Computed values

alunite (Al3H6KO14S2) by revPBE -> longitudinal sound velocity 5.65 km/s, shear sound velocity 3.60 km/s, T_Debye 508 K
lillianite Bi2Pb3S6 by PBE+D3 -> computed E_g (direct) 0.69 eV
Br2Mg (No. 164) by r2SCAN+rVV10 -> E_form -1.7 eV/atom [experimental value: formation enthalpy = -123.7 kcal/mol, or -1.788 eV/atom (CdI2 type, 298 K)]
Al2MgO4 spinel (No. 227), on the r2SCAN structure by G0W0@r2SCAN -> computed E_g (direct) 8.80 eV
rock-salt BrK (No. 225) by vdW-DF-cx -> effective isotropic shear modulus μ 8.04 GPa, Young's modulus (isotropic average) 20.4 GPa, ν (polycrystalline) 0.265, elastic modulus C11 36.5 GPa, elastic modulus C12 3.4 GPa, elastic modulus C13 3.4 GPa [experimental value: shear modulus = 7.86 GPa (NaCl structure, polycrystal, 298 K, Voigt-Reuss-Hill average of single-crystal constants, from single-crystal elastic constants), Young's modulus = 27 GPa, Poisson's ratio = 0.3 (rocksalt), C11 = 34.6 GPa (rock-salt, single crystal, 293 K), C12 = 5.7 GPa (295 K)]
Ti2Ga (P63/mmc) by BLYP -> cell length a 4.583 Å, lattice parameter c 5.524 Å [experimental value: a = 4.514 Å (B8_2 (Ni2In type))]
RbSb (P212121) by LAK -> E_form -0.6 eV/atom [experimental value: formation enthalpy = -100 kJ/mol (298.15 K, National Bureau of Standards selected value)]
B2 CoAl (Pm-3m) by optB86b-vdW -> effective isotropic shear modulus μ 123 GPa, Young's modulus (isotropic average) 302 GPa, ν (polycrystalline) 0.231, elastic modulus C11 314 GPa, elastic modulus C12 124 GPa, elastic modulus C13 124 GPa [experimental value: Young's modulus = 300 GPa (B2, 250 K)]
K2Mo3O10 (No. 15) by DFT-PBE -> cell length a 14.359 Å, cell parameter along the b axis 8.399 Å, lattice parameter c 8.898 Å, ∠(a, c) 98.69 degrees
O11Pb2Se2V2 (No. 2) by r2SCAN+D3 -> computed E_g (direct) 2.66 eV
Cu2O2Pb (No. 15) by DFT (r2SCAN) -> cell volume per atom 15 Å³ per atom [experimental value: volume = 15.08 Å³/atom (diffraction)]
szomolnokite (FeSO4·H2O) (No. 15) by vdW-DF-cx -> cell length a 6.921 Å, cell parameter along the b axis 7.709 Å, lattice parameter c 7.565 Å, ∠(a, c) 116.02 degrees [experimental value: a = 7.086, b = 7.554, c = 7.78 Å (monoclinic kieserite type (alpha), single crystal, 293 K, C2/c setting, single-crystal XRD, on the paper's own axes)]
Ba5Nb4O15 (P-3m1) by r2SCAN+D3 -> cell volume per atom 14 Å³ per atom [experimental value: volume = 14.28 Å³/atom (298 K, diffraction)]
paraelectric ISSb (No. 62), on the r2SCAN+rVV10 structure by r2SCAN+rVV10 with independent particles and HSE06's gap, at 589 nm -> refraction index 3.63, optical birefringence 0.987 [experimental value: ISSb (phase not stated): refractive index = 2.7 (single crystal, least principal value, typical value)]
BiClTe (No. 186) by MS2 -> cell volume per atom 34 Å³ per atom
Bi2O5Sr2 (No. 62), on the r2SCAN structure by G0W0@PBE -> computed E_g (direct) 3.81 eV